First-principles data

LiGdF4 [I41/a]
functional: r2SCAN+D3
c33: 166 GPa
c44: 38.6 GPa
c66: 24.1 GPa

Mg2Pb [Fm-3m]
functional: HSEsol
c33: 82.3 GPa
c44: 35.4 GPa
c66: 35.4 GPa
observed: C44 = 30.9 GPa

zinc-blende GaSb [F-43m]
functional: r2SCAN meta-GGA
c33: 85.9 GPa
c44: 43.6 GPa
c66: 43.6 GPa
observed: C44 = 43.16 GPa (single crystal, 298 K)

cobalt(II) orthosilicate [Pnma, orthorhombic]
functional: HSEsol
c33: 324 GPa
c44: 72.5 GPa
c66: 57.8 GPa

potassium lead chloride [P21/c, monoclinic]
functional: MS2
remark: it relaxed far from the starting structure
c33: 38.5 GPa
c44: 12.5 GPa
c66: 14.5 GPa

hexagonal close-packed osmium
functional: OFR2
c33: 880 GPa
c44: 267 GPa
c66: 270 GPa
observed: C33 = 819.9 GPa (single crystal, 300 K), C44 = 259.2 GPa (single crystal, 300 K), C66 = 268 GPa (single crystal)

hcp gadolinium metal [P63/mmc, hexagonal]
functional: B3LYP
c33: 71.6 GPa
c44: 24.7 GPa
c66: 25.0 GPa
observed: C33 = 71.91 GPa (hexagonal, single crystal, 298 K), C44 = 20.8 GPa (hexagonal, single crystal, 298 K)

siderite (FeCO3) [R-3c]
functional: B3LYP
c33: 136 GPa
c44: 32.4 GPa
c66: 43.0 GPa
observed: C33 = 125 GPa (by Brillouin spectroscopy), C44 = 41 GPa (by Brillouin spectroscopy), C66 = 59 GPa (give or take 3, by Brillouin spectroscopy)